We ran HSE06 hybrid DFT on Ag16Mg7CdGe8O32 (I-4) and found that its calculated bandgap is 1.8 eV.
We ran HSE06 hybrid DFT on Ga2Se3 (C2/c) and found that its calculated bandgap is 2.2 eV. In the lab, Ga2Se3 (β, Cc) shows a band gap of 1.98 eV (300 K, indirect, optical absorption).
When brucite Mg(OH)2 is calculated with HSE06+D3, the calculated bandgap is 6.6 eV.
When Nb2OF8 (P2/c) is calculated with HSE06 hybrid DFT, the calculated bandgap is 6.4 eV.
We ran DD-r2SCANH with spin-orbit coupling on stannite-type Cu2ZnGeS4 and found that its calculated bandgap is 1.6 eV. When Cu2ZnGeS4 (I-42m) is measured, the band gap is 2.25 eV (stannite, 300 K, direct).
When Ba2La2Se5 (Pnma) is calculated with HSE06 hybrid DFT, the calculated bandgap is 2.2 eV.
When BaZnS2 (Pnma) is calculated with DD-r2SCANH with spin-orbit coupling, the calculated bandgap is 3.3 eV.
We ran QSGW on Al4As3N (P-43m) and found that its calculated bandgap is 1.3 eV.
When In2SeS2 (Cc) is calculated with DD-r2SCANH with spin-orbit coupling, the calculated bandgap is 2.6 eV.
We ran HSE06 hybrid DFT on Cu2SiTeS2 (Cmc21) and found that its calculated bandgap is 1.8 eV.
We ran HSE06 hybrid DFT on AgMg2GaSe4 (I-42m) and found that its calculated bandgap is 2.5 eV.
We ran QSGW on AgIn2AsTe2 (I-4m2) and found that its calculated bandgap is 0.7 eV.
When Sr7Pa4WF44 (P1) is calculated with HSE06 hybrid DFT, the calculated bandgap is 2.9 eV.
When Cu16Mg8Sn7RuTe32 (I-42m) is calculated with HSE06 hybrid DFT, the calculated bandgap is 1.0 eV.
We ran HSE06 hybrid DFT on GaSb(BO3)2 (C2) and found that its calculated bandgap is 5.3 eV.
When In2Ti2O7 (Fd-3m) is calculated with HSE06 hybrid DFT, the calculated bandgap is 2.1 eV.
We ran G0W0 with spin-orbit coupling on Rb2InGe4As7 (Cm) and found that its calculated bandgap is 1.1 eV.
When Zn2AlO2N (Cmc21) is calculated with HSE06+D3, the calculated bandgap is 3.4 eV.
When orthorhombic Lu2Mo3O12 is calculated with HSE06 hybrid DFT, the calculated bandgap is 5.6 eV.
When CuGeSiP3 (Cm) is calculated with HSE06 hybrid DFT, the calculated bandgap is 0.4 eV.
We ran r2SCANh on Y8Sc18AlN27 (P3m1) and found that its calculated bandgap is 1.1 eV.
We ran HSE06 hybrid DFT on SrAl2O4 (P21) and found that its calculated bandgap is 6.0 eV. Experimentally, it has an optical gap of 6.5 eV (onset of fundamental absorption in VUV spectra).
We ran HSE06 hybrid DFT on NaSmF4 (P1) (remark: 4f levels left out) and found that its calculated bandgap is 9.6 eV.
When ScAsTe (Pnma) is calculated with optB86b-vdW, the calculated bandgap is 0.2 eV.
We ran r2SCAN meta-GGA on La2Ni4GeP3 (P4mm) and found that its calculated bandgap is 0.0 eV.
We ran DD-r2SCANH with spin-orbit coupling on ordered CdTe0.75Se0.25 (Pmm2) and found that its calculated bandgap is 1.5 eV.
We ran HSE06 hybrid DFT on Ti4CuN2 (R-3m) and found that its calculated bandgap is 0.0 eV.
We ran HSEsol on jeppeite (K2Ti6O13) (C2/m) and found that its calculated bandgap is 4.6 eV. In the lab, K2Ti6O13 (C2/m) shows a band gap of 3.5 eV (powder).
We ran r2SCAN+U on Cr4Sn3Sb(PO4)8 (Cm) and found that its calculated bandgap is 0.0 eV.
We ran HSE06 hybrid DFT on 15R-ZnS and found that its calculated bandgap is 3.3 eV. In experiments on ZnS (zincblende, F-43m), the band gap is 3.85 eV (19 K, measured value quoted from literature).
When Mg2CdTe3 (Cc) is calculated with HSE06 hybrid DFT, the calculated bandgap is 2.7 eV.
We ran HSE06 hybrid DFT on TiNF (Pmmn) and found that its calculated bandgap is 1.7 eV.